{"compound": "L12 Pt3Ag", "space_group": "Pm-3m, no. 221", "experiment": "volume 14.83 Å³/atom (diffraction)", "method": "MACE-MPA-0 (machine-learned potential)", "atomic volume [Å³/atom]": 15.9}
{"compound": "SiGe", "space_group": "Pmma", "system": "-1% biaxial strain in the (001) plane", "method": "GFN1-xTB (tight binding)", "atomic volume [Å³/atom]": 22.9}
{"compound": "GaP", "experiment": "volume 20.24 Å³/atom (diffraction)", "method": "DFT (PBEsol)", "atomic volume [Å³/atom]": 20.1}
{"compound": "AlBN2", "space_group": "R3m, no. 160", "system": "-1.6% (0001) biaxial strain", "method": "optB88-vdW", "atomic volume [Å³/atom]": 8.1}
{"compound": "BSb", "space_group": "Fmm2, no. 42", "method": "DFT-LDA", "atomic volume [Å³/atom]": 21.7}
{"compound": "C15 LaRh2", "experiment": "volume 18.49 Å³/atom (diffraction)", "method": "DFT (PBE)", "atomic volume [Å³/atom]": 19.1}
{"compound": "ordered Sc0.75In0.25N", "space_group": "Pm-3m, no. 221", "method": "DFT (PBEsol)", "atomic volume [Å³/atom]": 11.6}
{"compound": "rock-salt PbSe", "space_group": "Fm-3m", "experiment": "volume 28.71 Å³/atom (diffraction)", "method": "DFT-LDA", "atomic volume [Å³/atom]": 27.7}
{"compound": "perovskite KTaO3", "system": "+2.4% (001) biaxial strain", "experiment": "unstrained KTaO3 (Pm-3m): volume 12.69 Å³/atom (298 K, diffraction)", "method": "DFT (PBE)", "atomic volume [Å³/atom]": 13.6}
{"compound": "SrGaSiH", "space_group": "P3m1", "system": "-2% biaxial strain in the (0001) plane", "experiment": "unstrained SrGaSiH (P3m1): volume 19.00 Å³/atom (diffraction)", "method": "PET-MAD-S 1.6 (machine-learned potential)", "atomic volume [Å³/atom]": 18.2}
{"compound": "B2 PdCu", "system": "+1.5% (110) biaxial strain", "experiment": "unstrained PdCu (Pm-3m): volume 13.34 Å³/atom (diffraction)", "method": "r2SCAN meta-GGA", "atomic volume [Å³/atom]": 13.4}
{"compound": "BaCdO2", "space_group": "P4/mmm, no. 123", "experiment": "BaCdO2 (Pnma): volume 16.86 Å³/atom (diffraction)", "method": "PET-OMAD-S (machine-learned potential)", "atomic volume [Å³/atom]": 17.2}
{"compound": "ScPt", "space_group": "R-3m, no. 166", "experiment": "ScPt (Pm-3m): volume 17.45 Å³/atom (diffraction)", "method": "DFT (PBEsol)", "atomic volume [Å³/atom]": 17.3}
{"compound": "brucite MgH2O2", "system": "at 1.5 GPa", "experiment": "MgH2O2 (P-3m1) at ambient pressure: volume 8.20 Å³/atom (diffraction)", "method": "PBE+D3(BJ)", "atomic volume [Å³/atom]": 7.8}
{"compound": "LaAg", "space_group": "Pm-3m, no. 221", "experiment": "volume 26.58 Å³/atom (diffraction)", "method": "rSCAN", "atomic volume [Å³/atom]": 27.8}
{"compound": "ordered CdTe0.5S0.5", "space_group": "Cm, no. 8", "method": "DFT (PBE)", "atomic volume [Å³/atom]": 30.6}
{"compound": "antifluorite K2S", "system": "at 6 GPa", "experiment": "K2S (Fm-3m) at ambient pressure: volume 33.65 Å³/atom (diffraction)", "method": "PET-OMat-S (machine-learned potential)", "atomic volume [Å³/atom]": 28.2}
{"compound": "LaPb3", "space_group": "Pm-3m, no. 221", "experiment": "volume 30.16 Å³/atom (diffraction)", "method": "r2SCAN+D3(BJ)", "atomic volume [Å³/atom]": 29.5}
{"compound": "fluorite-type CoSi2", "space_group": "Fm-3m, no. 225", "system": "under uniaxial strain of +1.5% in the [001] direction", "experiment": "unstrained CoSi2 (Fm-3m): volume 12.87 Å³/atom (diffraction)", "method": "GFN1-xTB (tight binding)", "atomic volume [Å³/atom]": 13.7}
{"compound": "HfWC", "space_group": "P3m1, no. 156", "method": "DFT-LDA", "atomic volume [Å³/atom]": 13.5}
{"compound": "rocksalt InSe", "method": "PET-OMAD-S (machine-learned potential)", "atomic volume [Å³/atom]": 24.5}
{"compound": "zincblende ZnS", "space_group": "F-43m, no. 216", "system": "+1.5% (001) biaxial strain", "experiment": "unstrained ZnS (F-43m): volume 20.51 Å³/atom (diffraction)", "method": "TPSS", "atomic volume [Å³/atom]": 20.0}
{"compound": "rhombohedral Sb", "space_group": "R-3m, no. 166", "experiment": "volume 30.14 Å³/atom (diffraction)", "method": "PBE+D4", "atomic volume [Å³/atom]": 29.7}
{"compound": "CsCl-type RuAl", "experiment": "volume 13.39 Å³/atom (diffraction)", "method": "optB86b-vdW", "atomic volume [Å³/atom]": 13.4}
{"compound": "AgAlO2", "space_group": "P63/mmc", "experiment": "volume 11.09 Å³/atom (diffraction)", "method": "DFT (PBEsol)", "atomic volume [Å³/atom]": 11.0}
{"compound": "Ir2CS", "space_group": "P63/mmc, no. 194", "method": "r2SCAN meta-GGA", "atomic volume [Å³/atom]": 12.9}
{"compound": "Pt", "space_group": "Fm-3m", "system": "-1.5% biaxial strain in the (001) plane", "experiment": "unstrained Pt (Fm-3m): volume 15.08 Å³/atom (diffraction)", "method": "GFN1-xTB (tight binding)", "atomic volume [Å³/atom]": 17.3}
{"compound": "GaAs", "experiment": "volume 22.59 Å³/atom (diffraction)", "method": "RPBE+D3", "atomic volume [Å³/atom]": 23.6}
{"compound": "AlN", "system": "at 1.5 GPa", "experiment": "AlN (P63mc) at ambient pressure: volume 10.43 Å³/atom (diffraction)", "method": "DFT (PBE)", "atomic volume [Å³/atom]": 10.6}
{"compound": "RbAg3Br4", "space_group": "Pm-3m", "method": "DFT (PBEsol)", "atomic volume [Å³/atom]": 26.5}
{"compound": "Al", "space_group": "Fm-3m", "experiment": "volume 16.60 Å³/atom (diffraction)", "method": "EAM (force field)", "atomic volume [Å³/atom]": 16.6}
{"compound": "half-Heusler TiCoSb", "space_group": "F-43m", "method": "DFT (PBEsol)", "atomic volume [Å³/atom]": 16.4}